SrAlSiH (P3m1) was studied in DFT (PBEsol), where its cell volume per atom equals 18 Å3/atom.
rock-salt lithium iodide (+1% uniaxial strain along [001]) was studied in DFT (PBEsol), where its theoretical density equals 4.303 g cm⁻³, its mean nearest-neighbor separation equals 2.944 Å, its minimum first-shell distance around I equals 2.944 Å, its distance from I to its farthest first-shell neighbor equals 2.980 Å and its ⟨ε⊥⟩ equals -0.218 %. As measured, unstrained LiI (Fm-3m) has a density of 4.08 g/cm³ (298 K, Eu-activated).
TiNb2CN2 (No. 139) was studied in WC, where its D(E) averaged from about 0.2 eV below to about 0.2 eV above EF equals 0.355 states/eV per atom.
Within DFT (PBEsol), face-centered cubic palladium (+1.5% biaxial strain in the (001) plane) is found to have a ρ(300 K) of 8 μΩ cm. Experimentally, unstrained Pd (Fm-3m) has a resistivity of 10.8 μΩ cm (bulk value).
hexagonal zinc monosulfide (-1% biaxial strain in the (11-20) plane) was studied in DFT (PBEsol), where its strain perpendicular to the (11-20) plane equals 0.891 %.
rock-salt zirconium(IV) carbide was studied in DFT (PBEsol), where its cell volume per atom equals 13 Å3/atom. In experiments on ZrC (Fm-3m), the volume is 12.98 Å³/atom (298 K, diffraction).
SrIn4 (No. 139) was studied in revPBE+SOC, where its D(E) averaged from about 0.2 eV below to about 0.2 eV above EF equals 0.286 states/eV per atom.
Within DFT (LDA), wurtzite GaP (P63mc) is found to have a cell volume per atom of 20 Å3/atom. Experimentally, GaP (F-43m) has a volume of 20.24 Å³/atom (diffraction).
Within GW (G₀W₀@PBE), α-LiAlO2 (R-3m) (at 1.5 GPa) is found to have a theoretical Eg (direct) of 9.453 eV.
famatinite-type In0.25Ga0.75P (No. 121) was studied in DFT (PBEsol), where its hole effective mass (harmonic mean over directions) equals 0.200 m₀.
zinc-blende CdTe (F-43m) (+1% biaxial strain in the (001) plane) was studied in PET-OMat-S (machine-learned potential), where its cell volume per atom equals 37 Å3/atom. In the lab, unstrained CdTe (F-43m) shows a volume of 34.01 Å³/atom (diffraction).
Within DFT (PBE), octalithium plumbate (Li8PbO6) (No. 148) is found to have a theoretical Eg (direct) of 2.769 eV.
HfSiC2 (P-4m2) (+1.5% biaxial strain in the (001) plane) was studied in DFT (r2SCAN), where its energy difference ΔE with respect to the unstrained lattice equals 4.941 meV per atom and its average in-plane normal stress (+ tensile, − compressive) equals 3.994 GPa.
SrTl (Pm-3m) was studied in DFT (PBEsol) (remark: without LO-TO splitting), where its maximum zone-center phonon frequency (no LO-TO splitting) equals 92 cm-1.
Within DFT (PBEsol), carbon (C) (No. 227) (at 20 GPa) is found to have a cell volume per atom of 5 Å3/atom. Measurements on C (Fd-3m) at ambient pressure find a volume of 5.67 Å³/atom (293 K, diffraction).
NbRhCo2 (No. 123) was studied in DFT (PBEsol), where its D(E) averaged from about 0.2 eV below to about 0.2 eV above EF equals 0.859 states/eV per atom and its mean magnitude of the group velocity on the Fermi surface equals 3.153 10⁵ m/s.
ZrTaC2 (No. 166) was studied in DFT (PBEsol), where its D(E) averaged from about 0.2 eV below to about 0.2 eV above EF equals 0.285 states/eV per atom, its mean magnitude of the group velocity on the Fermi surface equals 7.267 10⁵ m/s, its modulus of rigidity (Hill average) equals 205.4 GPa, its aggregate Young's modulus Y (VRH) equals 498.2 GPa, its elastic constant C11 equals 549.8 GPa and its elastic constant C12 equals 143.2 GPa.
MgSnO2 (No. 115) was studied in DFT (LDA) (remark: doubtful), where its D(E) averaged from about 0.2 eV below to about 0.2 eV above EF equals 0.060 states/eV per atom.
β-elemental tin was studied in DFT (PBEsol), where its elastic constant C44 equals 22.15 GPa, its modulus of rigidity (Hill average) equals 16.86 GPa, its aggregate Young's modulus Y (VRH) equals 46.08 GPa and its Voigt-Reuss-Hill Poisson ratio ν_VRH equals 0.366. In experiments on it, the C44 is 22 GPa (tetragonal, single crystal, 298 K, adiabatic), the shear modulus is 20 GPa, the Young's modulus is 55 GPa (body-centred tetragonal) and the Poisson's ratio is 0.33 (beta (white tin)).
TiSiC2 (No. 115) was studied in HSEsol, where its theoretical Eg (direct) equals 1.541 eV.
Within PET-MAD-S 1.6 (machine-learned potential), TaVN (No. 156) is found to have a heat of formation of -0.9 eV atom⁻¹.
B1 sodium fluoride was studied in DFT (PBEsol), where its cell volume per atom equals 12 Å3/atom. When it is measured, the volume is 12.44 Å³/atom (303 K, diffraction).
Within GFN1-xTB (tight binding), 3C-carborundum (-2% uniaxial strain along [001]) is found to have a hole effective mass (harmonic mean over directions) of 0.741 m₀, an energy difference ΔE with respect to the unstrained lattice of 3.436 meV per atom and a uniaxial stress (+ tensile, − compressive) of -4.821 GPa. As measured, unstrained SiC (3C, F-43m) has a hole mass of 0.45 m_e.
Within hybrid DFT (HSE06), KScTe2 (R-3m) is found to have a theoretical Eg (direct) of 2.243 eV.
Within DFT (PBEsol), ordered Mg0.25Zn0.75F2 (No. 71) is found to have a cell volume per atom of 11 Å3/atom.
Within DFT (PBEsol), hexagonal WC (P-6m2) is found to have a cell volume per atom of 10 Å3/atom. In the lab, WC (P-6m2) shows a volume of 10.38 Å³/atom (diffraction).
Within DFT (PBEsol), wurtzite magnesium telluride (No. 186) is found to have a bulk modulus B of 36 GPa.
Within DFT (PBEsol), ordered ZrTa0.5Nb0.5N2 (No. 187) is found to have an elastic constant C33 of 598.7 GPa, an elastic constant C44 of 147.0 GPa, a Voigt-Reuss-Hill Poisson ratio ν_VRH of 0.262, a longitudinal sound speed in the polycrystalline material of 7.441 km/s, a vt (polycrystal) of 4.224 km/s and a Debye temperature from elastic wave velocities of 628.0 K.
GaAl2P3 (I-4m2) was studied in DFT (PBEsol), where its lowest Γ-point phonon frequency excluding acoustic modes (imaginary reported as negative) equals 107.1 cm-1, its average lattice thermal conductivity at 300 K equals 39.33 W/(m·K), its in-plane (⊥ c) lattice thermal conductivity at 300 K equals 43.85 W/(m·K) and its average lattice thermal conductivity of the isotopically pure crystal at 300 K equals 40.13 W/(m·K).
Within PBE0@PBE, spinel magnesium thioaluminate is found to have a theoretical Eg (direct) of 4.219 eV. Measurements on MgAl2S4 (Pnma) find a band gap of 4.14 eV (single crystal, 300 K, optical energy gap).
AgCu2Sb (P-6m2) was studied in DFT (r2SCAN), where its theoretical bandgap equals 0.0 eV.
Within DFT (PBEsol), antiperovskite Ni3CdC (on the lattice of Ni3CdN) is found to have a mean nearest-neighbor separation of 2.056 Å and a C-site bond length averaged over the 6 nearest neighbours of 1.899 Å.